Simulation summary

Measurements on SiO2 (P42/mnm) find a volume of 7.79 Å³/atom (diffraction). With BKS (force field), we obtain for stishovite (SiO2) (P42/mnm) a volume of 7.6 Å³ per atom.